B$_4$N$_2$PAs in R3m, under uniaxial strain of -1% in the [0001] direction by hybrid DFT (HSE06) → volume 9.1 Å³ per atom
Ag$_2$Zn$_2$In$_2$TeSe$_5$ in P1 by DFT (r2SCAN) → energy of formation -0.58 eV per atom
Pd$_3$InSnSe$_2$ in R$\bar{3}$m by DFT (PBEsol) (remark: without LO-TO splitting) → top optical phonon 266 cm⁻¹
RbK2NaBr4 in P2/m by DFT (PBEsol) → computed smallest direct gap 4.080 eV
LaSc$_2$Ga$_2$N$_5$ in R$\bar{3}$m by hybrid DFT (HSE06) → computed band gap 1.10 eV
Sr$_2$HfS$_4$ in I4/mmm by hybrid DFT (HSE06) → volume 25.7 Å³ per atom
Zr4Te3S in Pm by DFT (PBEsol) → volume 22.2 Å³ per atom
In$_4$BP$_4$Bi in Imm2 by DFT-LDA → density of states within about 0.2 eV of the Fermi level 0.123 states/eV per atom
CuAlS$_2$ in P6$_3$/mmc by PBE0 → computed smallest direct gap 3.453 eV [experiment: CuAlS2 (I-42d): band gap = 3.5 eV (optical absorption and thermoreflectance)]
ScPdAg in Fmm2 by DFT (PBEsol) → volume 17.2 Å³ per atom
ZrCoNiZn in F$\bar{4}$3m, under uniaxial strain of +0.5% in the [111] direction by DFT (PBEsol) → lowest optical phonon at the zone centre (negative if imaginary) 156.1 cm⁻¹
Sc2ZnSi2 in P4/mbm by MACE-MPA-0 (machine-learned potential) → lowest optical phonon at the zone centre (negative if imaginary) 81.63 cm⁻¹
ordered ZnSe$_{0.125}$Te$_{0.875}$ in P3m1 by Stillinger-Weber (force field) → lowest optical phonon at the zone centre (negative if imaginary) 22.28 cm⁻¹
CdPbAs$_2$ in I$\bar{4}$2d by hybrid DFT (HSE06) → computed band gap 0.00 eV
ZnMoN$_2$ in P6$_3$/mmc, (10$\bar{1}$0) in-plane biaxial strain of -0.75% by hybrid DFT (HSE06) → lattice constant c 10.61 Å, density 8.223 g/cm³, mean distance to the nearest neighbour 2.108 Å, shortest distance from Zn to its first shell of neighbours 2.160 Å, longest distance from Zn to its first shell of neighbours 2.175 Å, strain normal to the (10-10) plane 0.463 %
TiRhAs in F$\bar{4}$3m by DFT (PBEsol) → computed smallest direct gap 1.776 eV
InGaAlN$_3$ in Cmc2$_1$ by DFT (r2SCAN) (remark: doubtful) → hole mass (harmonic mean over directions) 0.596 m_e
Zr$_2$AgAuZn$_2$ in P$\bar{6}$m2, P = 5 GPa by HISS → density of states within about 0.2 eV of the Fermi level 0.498 states/eV per atom
Hg4SSe2Te in Cmmm, on the lattice of Eu4SSe2Te by LDA+U → density of states within about 0.2 eV of the Fermi level 0.659 states/eV per atom
Ba$_2$LaNbO$_6$ in I4/m, under uniaxial strain of +1.6% in the [100] direction by revM11 → computed smallest direct gap 10.27 eV
In$_2$GaAlSb$_3$As in P1 by PBEsol+D3 (remark: doubtful: it includes the strain energy of another functional's geometry) → energy of mixing from In3AlSb3As and Ga3AlSb3As in the Cm structure 0.698 meV/atom
AlBP$_2$ in P$\bar{4}$m2, (001) in-plane biaxial strain of +1% by PET-OMAD-S (machine-learned potential) → volume 15.9 Å³ per atom
CoSnSi in F$\bar{4}$3m by LDA (VWN) → computed band gap 0.00 eV
alpha-ZnP$_2$ in P4$_3$2$_1$2 by hybrid DFT (HSE06) → computed band gap 2.20 eV [experiment: band gap = 2.18 eV (single crystal, 293 K)]